DFT results

formula  symmetry  system  observed  method  remark  result
ordered In$_{0.5}$Al$_{0.5}$P  P3m1  -  In0.5Al0.5P (alloy, F-43m): smallest direct gap 2.69 eV (film, 5 K)  HSE06  -  calculated minimum direct energy gap 2.460 eV
MgGa$_2$Se$_4$  Fd$\bar{3}$m  on the lattice of MgSc2Se4  unstrained MgGa2Se4 (defect chalcopyrite-like, tetragonal, I-4): band gap 2.96 eV (powder, 300 K, UV-Vis-NIR diffuse reflectance)  HSE06  -  calculated minimum direct energy gap 1.190 eV
Mg3Cd2Se5  I-4m2  on the lattice of Mg3Hg2Se5  -  M05  -  calculated minimum direct energy gap 3.682 eV
Al$_3$PAsSb  Cm  at 1.5 GPa  -  DD-RSH-CAM  -  calculated minimum direct energy gap 1.440 eV
Mg$_2$CdZn$_3$Te$_6$  P3m1  +1.6% biaxial strain in the (0001) plane  -  PBEsol+D3  -  calculated minimum direct energy gap 1.016 eV
ordered Ga$_{0.75}$Al$_{0.25}$Sb  P3m1  -  -  WC  doubtful: the gap is so narrow that the bands may be crossed or inverted  calculated minimum direct energy gap 0.033 eV
cinnabar-type HgSe  -  +3% biaxial strain in the (11-20) plane, other dimensions held  unstrained HgSe (F-43m): band gap 0.0 eV (zero-gap material)  DD-r2SCANH  -  calculated minimum direct energy gap 1.923 eV
bct Si  I4/mmm  -  Si (phase not stated): smallest direct gap 3.45 eV (5 K, at Γ point)  SCAN0  -  calculated minimum direct energy gap 1.763 eV
NaAgF2  P63/mmc  -  -  PBEsol  -  calculated minimum direct energy gap 1.686 eV
Cu2GeSSe2  Cmc21  +2.4% biaxial strain in the (010) plane, other dimensions held  -  HSE06  -  calculated minimum direct energy gap 0.912 eV; ΔE vs. the undeformed cell 10.99 meV per atom; mean in-plane stress σ$_∥$ (positive = tensile) 3.337 GPa
NaLiRaSnSe$_4$  I$\bar{4}$  -  -  HSE06  -  calculated minimum direct energy gap 2.975 eV
Ge2SSeTe2  Pm, No. 6  -  -  HSE06  doubtful  calculated minimum direct energy gap 0.859 eV
LaAuSe2  C2/m  -  -  M05-2X  -  calculated minimum direct energy gap 4.474 eV
AgCuIn$_2$Te$_4$  I$\bar{4}$  -  -  mTASK  -  calculated minimum direct energy gap 0.808 eV
Ga$_4$Al$_4$P$_3$As$_5$  Cm  -  -  HSE06  -  calculated minimum direct energy gap 2.340 eV
ZnAsS3  C2/m  +1.5% biaxial strain in the (001) plane, other dimensions held  -  PBEsol+D3(BJ)  -  calculated minimum direct energy gap 1.379 eV
SrHOBr  P6$_3$mc  -  -  r2SCAN  -  calculated minimum direct energy gap 5.121 eV
Sr$_2$ZnS$_2$F$_2$  P$\bar{4}$m2  -  -  WC  -  calculated minimum direct energy gap 2.446 eV
SrMg2Ti2O7  Imm2  at 12 GPa  -  GW (G₀W₀@PBE)  -  calculated minimum direct energy gap 4.457 eV
Ga4AlP4As  Imm2  -0.8% biaxial strain in the (010) plane  -  HSE06  -  calculated minimum direct energy gap 2.075 eV
RbLi2BiBr3Cl3  P1, no. 1  -0.5% biaxial strain parallel to (100)  -  evGW0@r2SCAN  -  calculated minimum direct energy gap 6.050 eV
hexagonal LiO  P6$_3$/mmc  +1.6% biaxial strain in the (0001) plane, other dimensions held  unstrained LiO (P63/mmc): optical gap 3.0 eV (powder, 295 K, UV/Vis diffuse reflectance)  LDA  -  calculated minimum direct energy gap 2.089 eV
Sc2InN3  C2/m  -  -  GW (G₀W₀@PBE)  -  calculated minimum direct energy gap 2.006 eV
CsKH$_2$Cl$_4$  I422  -  -  HSE06  -  calculated minimum direct energy gap 6.529 eV
Sc$_2$InAlN$_4$  C2/m  -0.8% uniaxial strain along [100]  -  BEEF-vdW  -  calculated minimum direct energy gap 1.948 eV
CsSbTe$_2$  R$\bar{3}$m  -  -  M06-SX  -  calculated minimum direct energy gap 1.826 eV
KGaGe  P6$_3$/mmc  on the lattice of KGaSi  -  HSE06  -  calculated minimum direct energy gap 1.033 eV
GaB$_2$P$_2$Sb  P3m1  at 20 GPa  -  HSE06  -  calculated minimum direct energy gap 1.527 eV
NaTlCdSe$_2$  C2/m  on the lattice of NaTlCdTe2  -  r2SCAN  -  calculated minimum direct energy gap 1.404 eV
SrClBr  P4/nmm  -  -  MN15  -  calculated minimum direct energy gap 6.428 eV
HgSc4As4Se  R3m  uniaxial [11-20] strain of +3%  -  LDA  -  calculated minimum direct energy gap 1.225 eV
CaCu$_2$SiS$_4$  I$\bar{4}$2m  -  -  HISS  -  calculated minimum direct energy gap 3.651 eV